With LDA, we obtain for the (010) surface of Ti2N2O (space group Cc) (10.2 Å film) an electron affinity of 5.1 eV. With vdW-DF, we obtain for a sheet of Mo2SSe3 (space group P21/m) (1 layer) (remark: doubtful) an electron affinity of 3.9 eV. Calculations on a nanosheet of SnPtSSe3 (space group Pm) (2 layers) with PBE (remark: doubtful) yield an electron affinity of 4.6 eV. Measurements on InSe (layered, R3m) find an electron affinity of 4.45 eV (few layers). Calculations on a nanosheet of monoclinic InSe (space group C2/m) (1 layer) with HSE06@PBE yield an electron affinity of 3.4 eV. With LDA, we obtain for the (11-20) surface plane of In3NP2 (space group P3m1) (3.9 Å film) an electron affinity of 4.1 eV. With revPBE, we obtain for the (110) surface plane of gamma-CuBr (space group F-43m) (6.1 Å film) an electron affinity of 2.9 eV. Calculations on the (11-20) surface of ScAlN2 (space group R3m) (8.1 Å film) with LDA yield an electron affinity of 2.6 eV. Experimentally, CdTe (zinc blende, F-43m) has an electron affinity of 4.28 eV (300 K). With PBE0@PBE, we obtain for the (110) surface plane of zinc-blende CdTe (space group F-43m) (11.7 Å film) an electron affinity of 3.5 eV. With PBE, we obtain for the (100) surface plane of Na2BiSbO4 (space group C2) (5.9 Å film) an electron affinity of 3.3 eV. In experiments on AlAs (F-43m), the electron affinity is 3.5 eV (300 K). Calculations on the (110) surface plane of zinc-blende AlAs (space group F-43m) (10.1 Å film) with r2SCAN yield an electron affinity of 4.5 eV. With PBEsol, we obtain for the (11-20) surface plane of ordered In0.5Ga0.5P (space group P3m1) (8.1 Å film) an electron affinity of 3.8 eV. With LDA, we obtain for the (111) surface plane of antifluorite Li2O (15.9 Å film) an electron affinity of 1.0 eV. With revTPSS, we obtain for the (001) surface plane of ZnSn2O5 (space group Cmcm) (10.3 Å film) an electron affinity of 5.6 eV. With r2SCAN+rVV10, we obtain for a nanosheet of PbI2 (space group P6_3mc) (4 layers) an electron affinity of 3.8 eV. In experiments on the (110) surface of GaAs (F-43m), the electron affinity is 4.05 eV (single crystal, (110) face, cleaved surface). Calculations on the (110) surface plane of cubic GaAs (22.0 Å film) with r2SCAN yield an electron affinity of 4.0 eV. With HSE06@PBE, we obtain for the (010) surface plane of ordered Hf0.5Zr0.5O2 (space group P2_1/m) (7.2 Å film) an electron affinity of 1.6 eV. With RPBE+D3, we obtain for the (11-20) surface plane of ordered In0.5Al0.5P0.5As0.5 (space group R3m) (4.1 Å film) an electron affinity of 3.5 eV. With revTPSS, we obtain for a nanosheet of ordered GeS0.25Se0.75 an electron affinity of 3.3 eV. Calculations on the (100) surface plane of ordered Ge0.5Si0.5O2 (space group Pmn2_1) (7.0 Å film) with LDA yield an electron affinity of 6.2 eV. Calculations on the (010) surface plane of ordered Hf0.5Ti0.5Se2 (space group P2_1/m) (7.7 Å film) with PBE yield an electron affinity of 5.2 eV. With PBE, we obtain for the (010) surface of Ga3AlN4 (space group Cm) (4.8 Å film) an electron affinity of 4.2 eV. With SCAN, we obtain for the (001) surface of alpha-cristobalite GeO2 (space group P41212) (7.2 Å film) an electron affinity of 5.6 eV. Experimentally, LiI (Fm-3m) has an electron affinity of 1.4 eV. With LDA, we obtain for the (110) surface plane of LiI (space group Fm-3m) (6.3 Å film) an electron affinity of 2.6 eV. With PBEsol, we obtain for a nanosheet of BN (under +1.6% of biaxial strain in its plane) an electron affinity of 1.4 eV. Calculations on the (001) surface of CdO (space group P42/mnm) (7.2 Å film) with r2SCAN+rVV10 yield an electron affinity of 5.1 eV. With PBE0@PBE, we obtain for a neutral vacant Se site (VSe) (next to 2 Bi and 4 Sb) in a sheet of BiSb3Se2Te4 (20-atom cell) an electron affinity of 3.7 eV. With PW91, we obtain for the (10-10) surface of AgRhO2 (space group P63/mmc) (7.9 Å film) an electron affinity of 4.5 eV. Calculations on a nanosheet of Sb2AsClBr2 (space group Pmn2_1) (2 layers) with PBEsol+D3(BJ) (remark: doubtful: the cells may differ in a second way, such as a distortion that only some of them made, so their differences needn't come from the stated change) yield an electron affinity of 4.5 eV. With PBEsol, we obtain for a (10-10) surface slab of LiCl (about 14 Å thick, with I for the outermost Cl) an electron affinity of 2.3 eV. With PBE+D3(BJ), we obtain for a nanosheet of BiSbSTe2 (space group R3m) (2 layers) (remark: doubtful) an electron affinity of 4.3 eV. With HSEsol, we obtain for a (010) surface slab of ordered Sc0.25In0.5Al0.25N (about 8 Å thick (on the ordered crystal's own axes), with Sb for the outermost N) an electron affinity of 4.3 eV. As measured, AlN (wurtzite, P63mc) has an electron affinity of 1.9 eV (298 K). Calculations on the (110) surface plane of B1 AlN (22.9 Å film) with r2SCAN yield an electron affinity of 3.1 eV.